DFT results

compound	symmetry	method	volume [A^3/atom]	lab value
hexagonal BaCoO3	-	r2SCAN meta-GGA	13	BaCoO3 (P-6m2): volume 13.11 Å³/atom (diffraction)
LiNaNb2O6	#160	GGA-PBEsol	12	-
BeZnO2	I-42d	CHGNet 0.3.0 (machine-learned potential)	9	-
NiPdSi2	#31	GGA-PBE	14	-
GeS3Sb4SnTe5	#8	DFT-LDA	28	-
C5Nb4	#87	GGA-PBE	12	-
CaN2SrZn	#63	optB88-vdW	18	-
ordered FeGe0.5Si0.5	#31	GGA-PBEsol	12	-